First-principles data

We ran DFT-PBEsol on ordered ZnTe$_{0.25}$S$_{0.75}$ in #186 and found that its average volume per atom is 21.2 Å³/atom.
When ScHfZn4 in P4/mmm is calculated with r2SCAN+SOC, the average volume per atom is 16.5 Å³/atom.
When BeHgZnS3 in Imm2 (+0.75% biaxial strain in the (100) plane) is calculated with DFT-r2SCAN, the average volume per atom is 19.8 Å³/atom.
We ran DFT-r2SCAN on In$_{7}$PAs$_{6}$ in #160 (-2% uniaxial strain along [11-20]) and found that its average volume per atom is 27.8 Å³/atom.
We ran DFT-r2SCAN on RbP$_{3}$ in #140 and found that its average volume per atom is 34.0 Å³/atom.
When Fe$_{2}$YSi$_{2}$ in #139 is calculated with LDA+U, the average volume per atom is 14.2 Å³/atom.
When OsYNaH$_{6}$ in #216 is calculated with r2SCAN+rVV10+SOC, the average volume per atom is 9.5 Å³/atom.
When Ta4Cr in I4/m is calculated with DFT-HSE06, the average volume per atom is 16.9 Å³/atom.
When Hf3C2 in R3m is calculated with DFT-PBEsol, the average volume per atom is 14.6 Å³/atom.
We ran DFT-HSE06 on WRuAl in P3112 and found that its average volume per atom is 14.4 Å³/atom.
When cubic YOH in #216 is calculated with HSE12, the average volume per atom is 12.1 Å³/atom.
We ran DFT-r2SCAN on Ba3Ca3Se5S in Cm and found that its average volume per atom is 30.6 Å³/atom.
When ScSrBaAsO$_{6}$ in #216 is calculated with DFT-HSE06, the average volume per atom is 12.3 Å³/atom.
When VHf$_{3}$CN$_{3}$ in #107 is calculated with DFT-PBEsol (remark: not the ground state), the average volume per atom is 11.1 Å³/atom.
When Y3Ag2Ga in P4/mmm is calculated with rev-vdW-DF2, the average volume per atom is 23.3 Å³/atom.
We ran DFT-PBEsol on rutile HfO$_{2}$ in #136 (-2% biaxial strain in the (001) plane) and found that its average volume per atom is 12.0 Å³/atom. When unstrained HfO2 (P21/c) is measured, the volume is 11.53 Å³/atom (diffraction).
When ordered Ga$_{0.25}$Al$_{0.75}$P$_{0.25}$As$_{0.75}$ in #8 is calculated with DFT-HSE06, the average volume per atom is 22.3 Å³/atom.
We ran DFT-PBEsol on WScCa$_{2}$S$_{3}$O$_{3}$ in #1 and found that its average volume per atom is 16.8 Å³/atom.
When fluorite-type SrCl$_{2}$ in #225 is calculated with PET-OMAD-S (machine-learned potential), the average volume per atom is 27.5 Å³/atom. As measured, SrCl2 (Fm-3m) has a volume of 28.30 Å³/atom (diffraction).
When InZn$_{2}$AgSr in #44 is calculated with MACE-MPA-0 (machine-learned potential), the average volume per atom is 23.5 Å³/atom.
When ordered CaS$_{0.5}$Se$_{0.5}$ in #166 (+0.75% uniaxial strain along [0001]) is calculated with MS-PBEl, the average volume per atom is 25.6 Å³/atom.
When ordered Ge$_{0.5}$Si$_{0.5}$C in #187 (-1% uniaxial strain along [11-20]) is calculated with HSE06+D3(BJ), the average volume per atom is 13.9 Å³/atom.
When PtGe$_{2}$ in #58 is calculated with r2SCAN+D3(BJ)+SOC, the average volume per atom is 17.4 Å³/atom. When it is measured, the volume is 17.39 Å³/atom (diffraction).
When SnPbSe$_{2}$ in #129 is calculated with GAM, the average volume per atom is 32.8 Å³/atom.